{"compound": "Cd3SeTe2", "space_group": "Imm2, #44", "method": "DFT (PBEsol)", "lattice constant a [Å]": 4.488, "lattice constant b [Å]": 13.45, "lattice constant c [Å]": 6.320, "density [g/cm³]": 5.844, "mean distance to the nearest neighbour [Å]": 2.690, "shortest distance from Cd to its first shell of neighbours [Å]": 2.634}
{"compound": "Ge3Si3N8", "space_group": "Pm, #6", "system": "+1% uniaxial strain along [001]", "method": "DFT (PBEsol)", "lattice constant a [Å]": 7.848, "lattice constant b [Å]": 3.003, "lattice constant c [Å]": 7.937, "density [g/cm³]": 4.244, "mean distance to the nearest neighbour [Å]": 1.771, "shortest distance from Ge to its first shell of neighbours [Å]": 1.821}
{"compound": "Sc4Co7Ge6", "space_group": "Im-3m", "system": "+0.8% uniaxial strain along [111]", "experiment": "unstrained Sc4Co7Ge6 (U4Re7Si6 type, Im-3m): a = 7.85 Å", "method": "DFT-LDA", "lattice constant a [Å]": 7.672, "density [g/cm³]": 7.562, "mean distance to the nearest neighbour [Å]": 2.454, "shortest distance from Ge to its first shell of neighbours [Å]": 2.373, "longest distance from Ge to its first shell of neighbours [Å]": 2.430, "mean transverse strain [%]": -0.177}
{"compound": "InGaPAs", "space_group": "R3m, #160", "method": "DFT (PBEsol)", "lattice constant a [Å]": 4.080, "lattice constant c [Å]": 20.00, "density [g/cm³]": 5.019, "mean distance to the nearest neighbour [Å]": 2.427}
{"compound": "indium gallium nitride (InGa5N6)", "space_group": "Cm, #8", "system": "+2% biaxial strain in the (001) plane", "method": "DFT (PBE)", "lattice constant a [Å]": 12.36, "lattice constant b [Å]": 3.338, "lattice constant c [Å]": 7.695, "density [g/cm³]": 5.941, "mean distance to the nearest neighbour [Å]": 1.991, "shortest distance from N to its first shell of neighbours [Å]": 1.943}
{"compound": "CdGeNSb", "space_group": "P3m1, #156", "method": "DFT (PBE)", "lattice constant a [Å]": 3.969, "lattice constant c [Å]": 6.719, "density [g/cm³]": 5.812, "mean distance to the nearest neighbour [Å]": 2.178}
{"compound": "CrSSe", "space_group": "P3m1, #156", "system": "-4.5% biaxial strain in the (0001) plane", "method": "rev-vdW-DF2", "lattice constant a [Å]": 3.229, "lattice constant c [Å]": 5.872, "density [g/cm³]": 5.104, "mean distance to the nearest neighbour [Å]": 2.352, "shortest distance from Se to its first shell of neighbours [Å]": 2.486, "longest distance from Se to its first shell of neighbours [Å]": 2.486}
{"compound": "Na7Cr5O12", "space_group": "C2/m", "method": "PBE+U", "lattice constant a [Å]": 5.310, "lattice constant b [Å]": 9.133, "lattice constant c [Å]": 10.92, "β of the conventional cell [°]": 98.90}
{"compound": "Sr2VO3F", "space_group": "P4/nmm, #129", "method": "PBE+U", "lattice constant a [Å]": 3.949, "lattice constant c [Å]": 13.16}
{"compound": "IrO2", "space_group": "P42/mnm", "system": "-2.25% biaxial strain in the (001) plane", "experiment": "unstrained IrO2 (rutile, P42/mnm): a = 4.49, c = 3.14 Å; unstrained IrO2 (tetragonal, P42/mnm): density 11.7 g/cm³ (298 K)", "method": "DFT (PBEsol)", "lattice constant a [Å]": 4.383, "lattice constant c [Å]": 3.211, "density [g/cm³]": 12.07, "mean distance to the nearest neighbour [Å]": 1.931, "shortest distance from Ir to its first shell of neighbours [Å]": 1.931, "longest distance from Ir to its first shell of neighbours [Å]": 1.985}
{"compound": "samarium nickel carbide (Sm2NiC4)", "space_group": "Ibam, #72", "method": "DFT (PBE)", "lattice constant a [Å]": 7.472, "lattice constant b [Å]": 10.04, "lattice constant c [Å]": 5.190}
{"compound": "MoSn2S2Se4", "space_group": "P-3m1, #164", "method": "rev-vdW-DF2", "lattice constant a [Å]": 3.651, "lattice constant c [Å]": 17.97, "density [g/cm³]": 5.710, "mean distance to the nearest neighbour [Å]": 2.618, "shortest distance from Sn to its first shell of neighbours [Å]": 2.593, "longest distance from Sn to its first shell of neighbours [Å]": 2.685}
{"compound": "potassium sodium chromium selenide (KNaCr2Se4)", "space_group": "C2/m, #12", "system": "spins ferromagnetic", "method": "DFT (PBEsol)", "lattice constant a [Å]": 14.21, "lattice constant b [Å]": 3.752, "lattice constant c [Å]": 6.507, "density [g/cm³]": 4.668, "mean distance to the nearest neighbour [Å]": 2.661, "β of the conventional cell [°]": 98.75}
{"compound": "GeSi2O6", "space_group": "C2", "system": "-1.6% biaxial strain in the (001) plane", "method": "DFT (PBEsol)", "lattice constant a [Å]": 8.527, "lattice constant b [Å]": 4.852, "lattice constant c [Å]": 5.542, "density [g/cm³]": 3.256, "mean distance to the nearest neighbour [Å]": 1.638, "shortest distance from Ge to its first shell of neighbours [Å]": 1.739}
{"compound": "Ti2Nb3N5", "space_group": "P-6m2", "system": "-0.8% biaxial strain in the (0001) plane", "method": "DFT-LDA", "lattice constant a [Å]": 2.874, "lattice constant c [Å]": 13.86, "density [g/cm³]": 7.447, "mean distance to the nearest neighbour [Å]": 2.153, "shortest distance from Ti to its first shell of neighbours [Å]": 2.118, "longest distance from Ti to its first shell of neighbours [Å]": 2.149}
{"compound": "hafnium zirconium titanium oxide (Hf2ZrTiO8)", "space_group": "C222, #21", "system": "+1.6% uniaxial strain along [001]", "method": "r2SCAN meta-GGA", "lattice constant a [Å]": 5.519, "lattice constant b [Å]": 10.29, "lattice constant c [Å]": 5.665, "density [g/cm³]": 6.444, "mean distance to the nearest neighbour [Å]": 2.010, "shortest distance from Ti to its first shell of neighbours [Å]": 1.963}
{"compound": "Bi7As3", "space_group": "Cm", "system": "-2% biaxial strain in the (010) plane", "method": "DFT (PBE)", "lattice constant a [Å]": 8.246, "lattice constant b [Å]": 4.398, "lattice constant c [Å]": 17.58, "density [g/cm³]": 8.833, "mean distance to the nearest neighbour [Å]": 2.865, "shortest distance from Bi to its first shell of neighbours [Å]": 2.800}
{"compound": "tantalum niobium oxide (Ta3NbO10)", "space_group": "Pmm2, #25", "method": "DFT (PBE)", "lattice constant a [Å]": 3.858, "lattice constant b [Å]": 7.421, "lattice constant c [Å]": 6.234, "density [g/cm³]": 7.404, "mean distance to the nearest neighbour [Å]": 1.940, "shortest distance from Nb to its first shell of neighbours [Å]": 1.914}
{"compound": "ZrTi3Si4", "space_group": "Pm", "system": "-2.4% uniaxial strain along [100]", "method": "DFT (PBEsol)", "lattice constant a [Å]": 4.934, "lattice constant b [Å]": 3.674, "lattice constant c [Å]": 6.646, "density [g/cm³]": 4.785, "mean distance to the nearest neighbour [Å]": 2.482, "shortest distance from Ti to its first shell of neighbours [Å]": 2.529}
{"compound": "YCl", "system": "sheet", "method": "DFT (PBEsol)", "lattice constant a [Å]": 3.660, "mean distance to the nearest neighbour [Å]": 2.743, "height between the outermost atoms [Å]": 6.321}
{"compound": "K2Ag2SeTe", "space_group": "P4mm", "method": "DFT (PBEsol)", "lattice constant a [Å]": 4.587, "lattice constant c [Å]": 7.768, "density [g/cm³]": 5.085, "mean distance to the nearest neighbour [Å]": 3.002, "shortest distance from Ag to its first shell of neighbours [Å]": 2.797, "longest distance from Ag to its first shell of neighbours [Å]": 2.850}
{"compound": "orthorhombic cesium lead tribromide", "space_group": "Pnma, #62", "system": "+1% uniaxial strain along [100]", "experiment": "CsPbBr3 (orthorhombic perovskite, Pnma): a = 8.206, b = 8.258, c = 11.757 Å (300 K, Pbnm setting, powder XRD, on the paper's own axes); unstrained CsPbBr3 (orthorhombic, Pnma): density 4.86 g/cm³", "method": "r2SCAN meta-GGA", "lattice constant a [Å]": 9.947, "lattice constant b [Å]": 4.594, "lattice constant c [Å]": 16.89, "density [g/cm³]": 4.989, "mean distance to the nearest neighbour [Å]": 3.118, "shortest distance from Pb to its first shell of neighbours [Å]": 2.868}
{"compound": "magnesium zinc selenide (MgZnSe2)", "space_group": "R3m, #160", "method": "DFT (PBE)", "lattice constant a [Å]": 4.141, "lattice constant c [Å]": 20.36, "density [g/cm³]": 4.081, "mean distance to the nearest neighbour [Å]": 2.509}
{"compound": "cesium indium vanadium oxide (CsInV2O7)", "space_group": "P2/c, #13", "method": "PBE+U", "lattice constant a [Å]": 8.939, "lattice constant b [Å]": 5.286, "lattice constant c [Å]": 7.159, "β of the conventional cell [°]": 100.6}